DFT results

Calculations on monoclinic Ag1 Al1 S1 Te1 (space group Cc) with r2SCAN and r2SCAN+rVV10 yield an index of refraction (polarization at polar angle 28° from z, azimuth 180° from x) of 2.502, a n_b of 2.580 and an index of refraction (polarization at polar angle 62° from z, azimuth 0° from x) of 2.595. With r²SCAN, we obtain for ZnBeTe2 (space group R3m) a refractive index for light polarized perpendicular to the c axis of 2.701 and a refractive index for polarisation parallel to the c-axis of 2.726. Calculations on NaH2PO4·2H2O (space group P212121) with r²SCAN yield a refractive index n_a (E ∥ a) of 1.448, a n_b of 1.472 and a refractive index for polarisation parallel to the c-axis of 1.493. Experimentally, it has a refractive index of 1.4629 (single value). With r2SCAN and r2SCAN+rVV10, we obtain for monoclinic Ba1 Ga4 Se7 (space group Pc) a n_b of 2.490, an index of refraction (polarization at polar angle 1° from z, azimuth 180° from x) of 2.506 and a refractive index n_a (E ∥ a) of 2.570. In the lab, Ba1 Ga4 Se7 (Pc) shows a refractive index of 2.4531 (at 1970 nm, least principal value, 298 K, prism).